Simulation summary

We ran GGA-PBE on wurtzite ZnS and found that its c33 is 137.0 GPa and its c44 is 27.54 GPa. Experimentally, ZnS (P63mc) has a C33 of 140 GPa (single crystal, ultrasonic) and a C44 of 28.6 GPa. We ran GGA-PBE on antifluorite Mg2Pb (biaxial ε_∥ = -1.5%, (001) plane) and found that its volumetric mass density is 5.234 g cm⁻³, its mean nearest-neighbour (NN) spacing is 2.977 Å, its minimum first-shell distance around Pb is 2.977 Å, its maximum first-shell Pb–neighbour separation r_max is 2.977 Å and its ε_zz (z normal to the (001) plane) is 1.221 %. In experiments on unstrained Mg2Pb (antifluorite, Fm-3m), the density is 5.1 g/cm³. When N1 Zr1 [P63/mmc] is calculated with PET-OMAD-S (machine-learned potential) (remark: without LO-TO splitting), the highest phonon wavenumber at q = 0 (without LO–TO splitting) is 630 1/cm. We ran GGA-PBE on Cd6S3Se2Te [P3m1] and found that its lattice parameter a is 4.324 Å, its c lattice constant is 21.24 Å, its volumetric mass density is 5.099 g cm⁻³, its mean nearest-neighbour (NN) spacing is 2.615 Å, its minimum first-shell distance around Se is 2.658 Å and its maximum first-shell Se–neighbour separation r_max is 2.687 Å. When O6 Pb1 Sr1 Zr2 [Amm2] (lattice parameters set to CaPbZr2O6 values) is calculated with HSEsol, the calculated direct band gap is 4.607 eV. When Ti6CoAs4 [C2/m] is calculated with GGA-PBE, the average volume per atom is 16 A^3/atom. When C4 Ta5 Ti3 [P3m1] (-3% biaxial strain in (0001), no Poisson relaxation) is calculated with GGA-PBE, the mean density of states in a window of roughly ±0.4 eV centred on E_F is 0.596 states/eV per atom, the strain energy E_s is 44.19 meV per atom and the average in-plane stress (tensile positive) is -18.14 GPa. We ran rev-vdW-DF2 on Bi2 Mn1 Se4 [R-3m] and found that its net magnetization is 0.7 Bohr magnetons per atom. When Ge1 Pd1 Ti1 [P-62m] (biaxial ε_∥ = -1%, (0001) plane) is calculated with GGA-PBEsol, the lattice parameter a is 6.492 Å, the c lattice constant is 3.735 Å, the volumetric mass density is 8.292 g cm⁻³, the mean nearest-neighbour (NN) spacing is 2.537 Å, the minimum first-shell distance around Ti is 2.692 Å and the maximum first-shell Ti–neighbour separation r_max is 3.004 Å. When unstrained Ge1 Pd1 Ti1 (P-62m) is measured, a = 6.603, c = 3.7 Å (X-ray diffraction). We ran GGA-PBE on PbSi4CGe4 [R3m] and found that its average volume per atom is 21 A^3/atom. When Cr2 Ga2 O7 Sr1 [C2/c] is calculated with PBE+U, the average volume per atom is 15 A^3/atom. When ordered Ta0.5Nb0.5Ru3 [P4/mmm] (+1.6% biaxial strain in (001), no Poisson relaxation) is calculated with LAK, the mean density of states in a window of roughly ±0.2 eV centred on E_F is 1.058 states/eV per atom. When Ag1 Ga2 Li1 [Fm-3m] is calculated with GGA-PBE, the heat of formation is -0.2 eV atom⁻¹. We ran PBE0 on RbScF4 [P4/mbm] and found that its calculated band gap is 9.3 eV. When Cd1 S1 [P63mc] is calculated with GGA-PBEsol, the heat of formation is -0.6 eV atom⁻¹. In the lab, Cd1 S1 (hexagonal, P63mc) shows a formation enthalpy of -161.9 kJ/mol. When In1 Li1 [Pm-3m] is calculated with PET-OMat-S (machine-learned potential), the heat of formation is -0.3 eV atom⁻¹. When La2 O6 Ti1 Zn1 [R-3] is calculated with GGA-PBEsol, the lattice parameter a is 5.606 Å, the c lattice constant is 13.34 Å, the volumetric mass density is 6.683 g cm⁻³, the mean nearest-neighbour (NN) spacing is 2.045 Å, the minimum first-shell distance around Zn is 2.075 Å and the maximum first-shell Zn–neighbour separation r_max is 2.075 Å. When Ni3 Sn4 [C2/m] (biaxial ε_∥ = +0.5%, (001) plane) is calculated with GGA-PBEsol, the calculated band gap is 0.0 eV. In experiments on unstrained Ni3 Sn4 (C2/m), the band gap is 0 eV (metallic, no gap). When a sheet of GaAsP2 (+1.5% uniaxial strain along a shortest lattice vector) is calculated with HSE06@PBE (remark: doubtful), the E_vac − E_VBM is 6.2 eV. We ran PBE0 on O3 Pb1 Ti1 [P4mm] and found that its calculated direct band gap is 4.313 eV. When PtCd3Se3Te [P4/mmm] is calculated with GGA-PBEsol (remark: doubtful), the mean density of states in a window of roughly ±0.2 eV centred on E_F is 0.283 states/eV per atom. When O5 Sn1 W1 [I4mm] is calculated with GGA-PBE, the lattice parameter a is 5.342 Å, the c lattice constant is 9.378 Å, the volumetric mass density is 4.746 g cm⁻³, the mean nearest-neighbour (NN) spacing is 1.872 Å, the minimum first-shell distance around Sn is 2.002 Å and the maximum first-shell Sn–neighbour separation r_max is 2.025 Å. We ran r2SCAN meta-GGA on As1 Ga1 In1 Sb1 [R3m] (biaxial ε_∥ = +2.4%, (0001) plane) and found that its mean density of states in a window of roughly ±0.2 eV centred on E_F is 0.084 states/eV per atom. We ran HSE06@PBE on ordered Si0.5Ge0.5O2 [Cmmm] and found that its calculated direct band gap is 4.633 eV. When C1 O1 W2 [P-6m2] (lattice parameters set to Nb2CO values) is calculated with BLYP, the mean density of states in a window of roughly ±0.2 eV centred on E_F is 0.447 states/eV per atom and the mean magnitude of the group velocity on the Fermi surface is 5.367 10⁵ m/s. We ran GGA-PBEsol on ordered Sn0.125Ge0.75Si0.125 [Cm] (biaxial ε_∥ = +1.5%, (001) plane) and found that its lattice parameter a is 15.32 Å, its lattice parameter b is 4.123 Å, its c lattice constant is 7.009 Å, its volumetric mass density is 4.962 g cm⁻³, its mean nearest-neighbour (NN) spacing is 2.472 Å and its minimum first-shell distance around Sn is 2.555 Å. When bcc Fe is calculated with revTPSS, the θ_D from the mean sound velocity is 512.8 K. In the lab, it shows a Debye temperature of 464 K (300 K, from elastic constants). When Sn2GeTe3 [P-3m1] is calculated with GGA-PBEsol, the heat of formation is -0.2 eV atom⁻¹. When CsRbSnF6 [P3m1] (-1% biaxial strain in the (10-10) plane) is calculated with GLLB-SC, the electron effective mass is 0.88 mₑ. When kappa-Al2O3 (biaxial ε_∥ = +2%, (001) plane) is calculated with HSE06 hybrid DFT, the calculated band gap is 6.6 eV. Experimentally, unstrained Al2O3 (phase not stated) has a band gap of 9.0 eV (bulk). We ran PET-OMAD-S (machine-learned potential) on NbN [Fm-3m] (on the lattice of HfN) and found that its longitudinal sound velocity v_l (polycrystalline) is 6.868 km s⁻¹, its polycrystalline shear wave velocity is 3.742 km s⁻¹ and its θ_D from the mean sound velocity is 552.6 K. Experiment gives unstrained NbN (Fm-3m) a Debye temperature of 363 K (calorimetric, heat capacity). Experiment gives unstrained NbN (hexagonal epsilon-NbN, P63/mmc) a longitudinal speed of sound of 8.77 km/s (ceramic, 300 K, ultrasonic interferometry) and a transverse speed of sound of 4.91 km/s (ceramic, 300 K, ultrasonic interferometry). When Au2 Cd1 O4 Sn1 [P4mm] is calculated with rVV10, the mean density of states in a window of roughly ±0.2 eV centred on E_F is 0.247 states/eV per atom.